DFT results

With SG4, we obtain for α-quartz GeO2 [P3121] (-3% biaxial strain in the (0001) plane) a min. optical phonon freq. at Γ (imag. as negative) of 126.4 cm^-1, an average high-frequency dielectric constant of 3.214, a direction-averaged n(0) of 1.793 and a linear birefringence (e-ray index minus o-ray index) of 0.049. In experiments on unstrained GeO2 (P42/mnm), the electronic permittivity is 4.1 (in the basal plane). In experiments on unstrained GeO2 (hexagonal, P3121), the size of the birefringence is 0.04. In experiments on unstrained GeO2 (quartz, P3121), the refractive index is 1.735.
Calculations on Cs4Na2Li2TeSe3 [Fmm2, #42] (6 GPa) with r2SCAN (remark: without LO-TO splitting) yield a highest-frequency Γ mode without LO–TO splitting of 353 cm^-1.
With WC, we obtain for zinc-blende InSb [F-43m] (+2% biaxial strain in the (001) plane) an atomic volume of 35 Å^3/atom. Measurements on unstrained InSb (F-43m) find a volume of 33.85 Å³/atom (diffraction).
Calculations on MoCu [P2_1/m, #11] (at the lattice parameters of MoAg) with HSE06 yield an average DOS within approximately ±0.2 eV of the Fermi level of 0.422 states/eV per atom.
Calculations on IrGe [R-3m, #166] with PET-OMAD-S (machine-learned potential) yield a formation energy of -0.1 eV atom⁻¹. Experimentally, IrGe (Pnma) has a formation enthalpy of -66.2 kJ/mol, or -0.343 eV per atom (by direct synthesis calorimetry).
With GW (G0W0 from HSE06), we obtain for Tl3VO4 [Imm2, #44] (uniaxially strained by +0.75% along [100]) a calculated minimum direct energy gap of 4.243 eV.
Calculations on AgScMnCl6 [P312, #149] with r2SCAN yield a hole eff. mass (directional harmonic avg.) of 1.212 mₑ and a largest single-site spin moment (m_max) of 4.554 μ_B.
Calculations on Se2PtS6 [C2/m, #12] with rev-vdW-DF2 yield a formation energy of -0.1 eV atom⁻¹.
Calculations on SrIrNiZn [R3m, #160] with MACE-MPA-0 (machine-learned potential) yield a bulk elastic modulus of 70 GPa.
Calculations on BaAs [P-6m2, #187] with PET-OMAD-S (machine-learned potential) yield a bulk elastic modulus of 32 GPa.
With r2SCAN+D3(BJ), we obtain for GaBr2I [P-1] (at 2 GPa) (remark: without LO-TO splitting) a highest-frequency Γ mode without LO–TO splitting of 320 cm^-1.
Calculations on InB3N4 [P-43m, #215] (-1% (111) biaxial strain) with r2SCAN yield an E(ε) − E(0) of 2.890 meV per atom and an average in-plane normal stress (+ tensile, − compressive) of -5.338 GPa.
Calculations on ordered Hf0.75Ti0.25P [P3m1, #156] (2.5 GPa) with HSE06 yield an average DOS within approximately ±0.2 eV of the Fermi level of 0.201 states/eV per atom.
Calculations on ordered In0.8Ga0.2As [I-4, #82] with HSE06 yield a calculated band gap E_g of 0.5 eV. Experimentally, In0.8Ga0.2As (alloy, zinc blende, F-43m) has a band gap of 0.51 eV (film, 300 K, photoluminescence).
Calculations on IrPt [P4/mmm, #123] with r2SCAN+rVV10 yield an average DOS within approximately ±0.2 eV of the Fermi level of 1.332 states/eV per atom, an orientationally averaged unscreened plasma frequency of 8.899 eV, an in-plane Drude plasma frequency of 8.682 eV, a free-carrier plasma energy in the c direction of 9.318 eV, a bulk resistivity × MFP, directional mean of 3.902 10⁻¹⁶ Ω m² and an in-plane ρλ product of 4.147 10⁻¹⁶ Ω m².
Calculations on Nb2Cu [I4/mcm] with TM yield a calculated band gap E_g of 0.0 eV.
Calculations on Ga2Al3P3Bi2 [Imm2, #44] with PET-OMAD-S (machine-learned potential) yield an arithmetic mean of the Voigt and Reuss shear moduli of 31.63 GPa, a Young's modulus (Voigt–Reuss–Hill average) of 80.63 GPa, an isotropic Poisson ratio (VRH) of 0.275, a longitudinal wave velocity of the polycrystalline aggregate of 4.499 km/s, a polycrystalline transverse sound velocity of 2.507 km/s and a Debye characteristic temperature from elastic data of 287.6 K.
Calculations on Sr2LaCu [P4mm] with PBEsol yield an average DOS within approximately ±0.2 eV of the Fermi level of 1.314 states/eV per atom, an arithmetic mean of the Voigt and Reuss shear moduli of 12.59 GPa, a Young's modulus (Voigt–Reuss–Hill average) of 31.77 GPa, a c11 of 48.95 GPa, a c12 of 9.23 GPa and a c13 of 12.87 GPa.
Calculations on Ba2Ag6SnPb [Amm2, #38] with r2SCAN (remark: doubtful: the cell and its end members may not have kept one structure) yield a mixing energy relative to BaAg3Sn and BaAg3Pb in the I4mm structure of -0.780 meV per atom.
Calculations on W2B [I4/mcm, #140] (uniaxially strained by +4.5% along [100], zero transverse strain) with r2SCAN yield a min. optical phonon freq. at Γ (imag. as negative) of -97.80 cm^-1.
With r2SCAN+rVV10, we obtain for SnPb2O4 [P1] (+1.5% biaxial strain in the (001) plane) a min. optical phonon freq. at Γ (imag. as negative) of 51.75 cm^-1.
Calculations on W3Fe [Fm-3m, #225] with OFR2 (remark: not the ground state) yield an average DOS within approximately ±0.2 eV of the Fermi level of 0.535 states/eV per atom, a mean Fermi velocity ⟨v_F⟩ of 3.020 10⁵ m/s, a spin polarization around the Fermi energy of 21.14 % and a largest single-site spin moment (m_max) of 1.964 μ_B.
With SevenNet-0 (machine-learned potential), we obtain for SrCu3Zn2 [P6/mmm, #191] a formation energy of -0.1 eV atom⁻¹.
Calculations on Sc2ZnSnN4 [Pm, #6] with PBEsol yield a CBM effective mass of 0.18 mₑ.